Crystal, Symmetry, System, Method, Theoretical energy gap [eV], lab value
rutile VO2, P42/mnm, +2.25% biaxial strain in the (110) plane, PBEsol, 0.0, "unstrained VO2 (monoclinic M1, P21/c): band gap 0.6 eV"